{"formula": "Ni2GeO4", "sg": "Fd-3m", "case": "spins ferromagnetic", "xc": "DFT-LDA", "remark": "doubtful: it includes the strain energy of another functional's geometry", "E_form [eV per atom]": -1.30}
{"formula": "Cs4BaBr6", "sg": "R-3c", "case": "+1.2% uniaxial strain along [11-20]", "xc": "GGA-PBEsol", "elastic strain energy [meV per atom]": 0.309, "uniaxial normal stress (compression negative) [GPa]": 0.203}
{"formula": "cubic MnRbCsF6", "sg": "F-43m", "xc": "PBEsol+U", "maximum atom-resolved spin moment [μB]": 2.522}
{"formula": "CuFeHf2O6", "sg": "R3", "xc": "PET-OMat-S (machine-learned potential)", "volume per atom [A^3/atom]": 11.9}
{"formula": "HgCdSe2", "sg": "P3m1", "xc": "LAK", "calculated Eg (direct) [eV]": 0.379}
{"formula": "BaMnSb2", "sg": "I4/mmm", "xc": "GGA-PBEsol", "magnetic moment per atom [μ_B/atom]": 0.00}
{"formula": "21R-SiC", "sg": "R3m", "case": "+1.6% biaxial strain in the (0001) plane, other dimensions held", "xc": "GFN1-xTB (tight binding)", "electron band mass [m₀]": 0.58, "measured": "unstrained SiC (phase not stated): electron mass = 0.6 m_e (mean value)"}
{"formula": "orthorhombic Ta2SrBaO6", "sg": "Amm2", "case": "uniaxially strained by +1.6% along [100]", "xc": "PET-MAD-S 1.6 (machine-learned potential)", "volume per atom [A^3/atom]": 13.4}
{"formula": "cubic nickel disilicide", "sg": "Fm-3m", "case": "biaxial ε∥ = -1.6%, (110) plane", "xc": "GGA-PBE", "density of states within about 0.2 eV of the Fermi energy [states/eV per atom]": 0.302, "mean Fermi speed [10⁵ m/s]": 6.594, "elastic strain energy [meV per atom]": 4.759, "average in-plane stress (tensile positive) [GPa]": -3.692}
{"formula": "cubic perovskite rubidium magnesium trifluoride", "xc": "r2SCAN meta-GGA", "E_form [eV per atom]": -3.57}
{"formula": "cubic rubidium fluoride", "sg": "F-43m", "xc": "GGA-PBEsol", "static dielectric constant ε0": 4.0, "measured": "RbF (Fm-3m): static permittivity = 6.48 (293 K)"}
{"formula": "LiCo2GaO4", "sg": "C2/m", "case": "+3% biaxial strain in the (001) plane, other dimensions held", "xc": "GGA-PBEsol", "remark": "doubtful", "density of states within about 0.2 eV of the Fermi energy [states/eV per atom]": 0.076}
{"formula": "LiZnP", "sg": "F-43m", "case": "+1% uniaxial strain along [001]", "xc": "GGA-PBEsol", "volume per atom [A^3/atom]": 15.2, "measured": "unstrained LiZnP (F-43m): volume = 16.08 Å³/atom (diffraction)"}
{"formula": "CdTiH3F3", "sg": "Pmmm", "xc": "SevenNet-l3i5 (machine-learned potential)", "remark": "doubtful: it relaxed to a cell whose proportions differ from the given one's by over 8%", "compression modulus [GPa]": 28}
{"formula": "ZrSiO4", "sg": "P21212", "xc": "SevenNet-l3i5 (machine-learned potential)", "volume per atom [A^3/atom]": 10.4, "measured": "ZrSiO4 (I41/amd): volume = 10.95 Å³/atom (diffraction)"}
{"formula": "trigonal MoWTa2Se8", "sg": "P3m1", "case": "biaxial ε∥ = +1.5%, (0001) plane", "xc": "DFT-LDA", "remark": "doubtful", "density of states within about 0.4 eV of the Fermi energy [states/eV per atom]": 0.355}